Simulation summary

## ordered In0.6Ga0.4N [#8]
r²SCAN+D3(BJ) results
calculated largest gap near E_F: 0.273 eV
calculated E_LUMO − E_HOMO: 0.273 eV

## ordered In0.4Ga0.4Al0.2N [#8], As substituting for N (next to 2 Ga and 2 In), 1 in 25
HSE results
calculated largest gap near E_F: 1.406 eV
calculated E_LUMO − E_HOMO: 1.406 eV

## MgVO3 [#63], Ni substituting for vanadium, 25% Ni
HSE results
remark: doubtful: the cells may be in different spin or electronic states, so their differences needn't come from the stated change
calculated largest gap near E_F: 1.150 eV
calculated E_LUMO − E_HOMO: 0.203 eV
total magnetization of the cell: 3 Bohr magnetons

## ordered Ga0.75Al0.25As0.5Sb0.5 [#5]
DD-RSH-CAM results
calculated largest gap near E_F: 1.275 eV
calculated E_LUMO − E_HOMO: 1.275 eV

## Sr3Sc4O9 [R3], Y substituting for Sr (site 3 of 3), 1 in 6
HSE results
calculated largest gap near E_F: 3.770 eV
calculated E_LUMO − E_HOMO: 1.137 eV
total magnetization of the cell: 1 Bohr magnetons
largest atomic spin magnetic moment: 0.076 Bohr magnetons

## NiTeO4 [#14], N substituting for O (next to 2 Ni and 1 Te), 1 in 24
r²SCAN results
calculated largest gap near E_F: 0.847 eV
calculated E_LUMO − E_HOMO: 0.847 eV

## cubic perovskite SrSiO3, Nb substituting for Si, 7.14% Nb
HSE results
calculated largest gap near E_F: 2.796 eV
calculated E_LUMO − E_HOMO: 1.799 eV
total magnetization of the cell: 1 Bohr magnetons
largest atomic spin magnetic moment: 0.740 Bohr magnetons

## Ca2SiS4 [#40], neutral Si on the S site (5-fold site), 28-atom cell
B1WC results
calculated largest gap near E_F: 1.494 eV
calculated E_LUMO − E_HOMO: 1.494 eV
total magnetization of the cell: 2 Bohr magnetons
largest atomic spin magnetic moment: 0.442 Bohr magnetons

## CsMg4Bi3 [#123]
HSE results
calculated largest gap near E_F: 1.166 eV
calculated E_LUMO − E_HOMO: 1.166 eV

## ordered Cd0.4Hg0.2Zn0.4Te [#8]
HSE results
calculated largest gap near E_F: 1.094 eV
calculated E_LUMO − E_HOMO: 1.094 eV

## TiS3 [#11], La substituting for Ti, 1 in 8
r²SCAN results
calculated largest gap near E_F: 0.602 eV
calculated E_LUMO − E_HOMO: 0.065 eV
expt.: undoped TiS3 (P21/m): optical gap = 1.0 eV (rounded literature value)

## Ba3Sb2P [#189]
LC-ωPBE results
calculated largest gap near E_F: 5.196 eV
calculated E_LUMO − E_HOMO: 5.196 eV

## AgInSnTe4 [#82], Pb substituting for Sn, 1 in 5
HSE results
calculated largest gap near E_F: 0.989 eV
calculated E_LUMO − E_HOMO: 0.989 eV

## ordered In0.5Ga0.5As [#115], neutral Ga on the In site, 32-atom cell
M08-HX results
calculated largest gap near E_F: 3.154 eV
calculated E_LUMO − E_HOMO: 3.154 eV
expt.: In0.5Ga0.5As (alloy, F-43m): band gap = 0.72 eV (polycrystal, 300 K, direct, n = 5e16 to 2.5e18 cm-3, photoconductivity)

## SrGeOSe2 [#19], La substituting for Sr, 1 in 8
HSE results
calculated largest gap near E_F: 1.724 eV
calculated E_LUMO − E_HOMO: 0.875 eV
total magnetization of the cell: 1 Bohr magnetons
largest atomic spin magnetic moment: 0.205 Bohr magnetons
expt.: undoped SrGeOSe2 (orthorhombic, P212121): band gap = 3.16 eV

## MgCdZn4S6 [#156]
HSE results
calculated largest gap near E_F: 2.795 eV
calculated E_LUMO − E_HOMO: 2.795 eV